Calculated properties

Crystal  Space group  System  Functional  Remark  Result  lab value
zinc-blende SiGe  F-43m  (110) surface, 15.9 Å film, hydrogen-capped  PBE  -  calculated direct gap Eg,dir 0.917 eV  -
trigonal yttrium molybdenum selenide YMoSe3  P3m1  two-dimensional (2D) nanosheet, layer number N = 1  PBE+D3(BJ)  -  net spin moment 0.24 Bohr magnetons per atom  -
rhombohedral IPZn2  R3m  two-dimensional (2D) nanosheet, layer number N = 1  PBE+D3  -  calculated band-gap energy 1.18 eV  -
monoclinic yttrium tantalum oxide YTaO4  P2_1  -  r²SCAN+rVV10  -  volume 11.7 Å³ per atom  YTaO4 (P2/c): volume 12.25 Å³/atom (diffraction)
Bi2TaSbO8  Immm  -  MACE-MPA-0 (machine-learned potential)  -  Debye temperature ΘD from the average sound velocity 372.5 K  -
Ti2SiGe  Pmmm  neutral Ge vacancy, 32-atom cell, from the pure elements  PBE  -  ΔEf 2.01 eV  -
L12 MnPt3  Pm-3m  point defect V_Mn^{0}, 32-atom supercell  PW91  -  N(E) within ~0.4 eV of EF 0.888 states/eV per atom; spin polarization near the Fermi level 23.82 %; net spin magnetization integrated over the cell 28.77 μ_B; maximum local spin moment 3.861 μ_B  -
trigonal gallium aluminum nitride Ga3AlN4(11-20) surface  P3m1  film thickness 8.0 Å  WC  -  EA 3.99 eV  -
tetragonal CN2Ti2Zr(110) surface  I4/mmm  film thickness 4.4 Å  PBEsol  -  E_vac − EF 2.76 eV  -
monoclinic indium gallium aluminum phosphide InGa2Al3P6  Cm  -  HSE06@PBE  -  calculated band-gap energy 2.25 eV  -
tetragonal tin sulfide SnS2(110) surface  I-42d  film thickness 5.7 Å  LDA  -  surface energy 0.31 J m-2  -
tetragonal GeHfO8SiZr  I-4  -  PBE  doubtful  mh* (harmonic average over directions) 1.528 m_0  -
monoclinic molybdenum rhenium sulfide MoReS4  Pm  -  r²SCAN+rVV10  -  N(E) within ~0.2 eV of EF 0.498 states/eV per atom  -
monoclinic Au4F3N3(100) surface  C2  film thickness 9.0 Å  r2SCAN  -  ionization potential 6.18 eV  -
monoclinic BInN4Sc2(010) surface  Cm  film thickness 8.6 Å  HSEsol  doubtful: the cells may differ in a second way, such as a distortion that only some of them made, so their differences needn't come from the stated change  ionization potential 4.67 eV  -
monoclinic Ge3O8Si  C2  point defect In_Ge (site 2 of 2), substitution level 1/6  LDA  -  net spin magnetization integrated over the cell 1 μ_B; maximum local spin moment 0.418 μ_B  -